Na2CdOTe (space group P4/mmm) / DFT-PBEsol (remark: without LO-TO splitting) / highest zone-center phonon 376 cm-1
orthorhombic In₄AlPAs₄ (space group Imm2, orthorhombic), at p = 4.5 GPa / DFT-HSE06 (remark: without LO-TO splitting) / highest zone-center phonon 377 cm-1
trigonal Hf₂C (space group P3̄1m, trigonal) / DFT-PBEsol (remark: without LO-TO splitting) / highest zone-center phonon 577 cm-1
rhombohedral AuAgCl₆ (space group R3̄, rhombohedral) / BEEF-vdW (remark: without LO-TO splitting) / highest zone-center phonon 276 cm-1
tetragonal Cs₂SrF₄ (space group I4/mmm, tetragonal), (001) biaxial strain, ε = +1% / DFT-HSE06 (remark: without LO-TO splitting) / highest zone-center phonon 323 cm-1
rhombohedral PbHg₄SeTe₄ (space group R3m, rhombohedral), lattice parameters set to CdHg₄SeTe₄ values / DFT-r2SCAN (remark: without LO-TO splitting) / highest zone-center phonon 155 cm-1
tetragonal CsKTe (space group P4₂/mmc, tetragonal) / DFT-HSE06 (remark: without LO-TO splitting) / highest zone-center phonon 106 cm-1
cubic LiTiRuAs (space group F4̄3m, cubic) / optPBE-vdW (remark: without LO-TO splitting) / highest zone-center phonon 407 cm-1
CaMgBiH (space group P4/nmm) / DFT-PBEsol (remark: without LO-TO splitting) / highest zone-center phonon 747 cm-1
tetragonal Ba₂SrRuO₆ (space group I4/m, tetragonal) / PET-OMat-S (machine-learned potential) (remark: not the ground state; without LO-TO splitting) / highest zone-center phonon 690 cm-1
orthorhombic Hg₃STe₂ (space group Imm2, orthorhombic) / DFT-r2SCAN (remark: without LO-TO splitting) / highest zone-center phonon 239 cm-1
hexagonal Ti₂Al (space group P6₃/mmc, hexagonal) / DFT-r2SCAN (remark: without LO-TO splitting) / highest zone-center phonon 364 cm-1
AlNbO4 (space group P21212) / DFT-r2SCAN (remark: without LO-TO splitting) / highest zone-center phonon 837 cm-1
cubic Ca₄Po₃Te (space group Pm3̄m, cubic), (001) biaxial strain, ε = +3.6% / DFT-r2SCAN (remark: without LO-TO splitting) / highest zone-center phonon 170 cm-1
Ag2CO3 (space group P21/m), at 10 GPa / CAM-B3LYP (remark: without LO-TO splitting) / highest zone-center phonon 1630 cm-1
trigonal AlTe (space group P3̄m1, trigonal) / rVV10 (remark: without LO-TO splitting) / highest zone-center phonon 421 cm-1
hexagonal GaBNAs (space group P6̄m2, hexagonal) / rev-vdW-DF2 (remark: without LO-TO splitting) / highest zone-center phonon 908 cm-1
orthorhombic GeSe, (001) biaxial strain, ε = -0.5% / rVV10 (remark: without LO-TO splitting) / highest zone-center phonon 211 cm-1 [measured: unstrained GeSe (gamma, hexagonal layered, P63mc): highest zone-centre phonon = 269 cm⁻¹ (Raman spectroscopy)]
CaF2-type PtAl₂ / DFT (LDA) (remark: without LO-TO splitting) / highest zone-center phonon 303 cm-1
rhombohedral Cd₄SnSe₂Te₃ (space group R3m, rhombohedral), lattice parameters set to Pb₄SnSe₂Te₃ values / DFT-r2SCAN (remark: without LO-TO splitting) / highest zone-center phonon 153 cm-1
trigonal CuGaSTe (space group P3̄m1, trigonal) / r²SCAN+D3(BJ) (remark: without LO-TO splitting) / highest zone-center phonon 321 cm-1
trigonal PdNiIn₃ (space group P3m1, trigonal) / PET-OMat-S (machine-learned potential) (remark: without LO-TO splitting) / highest zone-center phonon 195 cm-1
orthorhombic HgCd₃Se₂Te₂ (space group Amm2, orthorhombic) / PET-MAD-S 1.6 (machine-learned potential) (remark: without LO-TO splitting) / highest zone-center phonon 164 cm-1
orthorhombic NbMo (space group Amm2, orthorhombic) / DFT-PBEsol (remark: without LO-TO splitting) / highest zone-center phonon 273 cm-1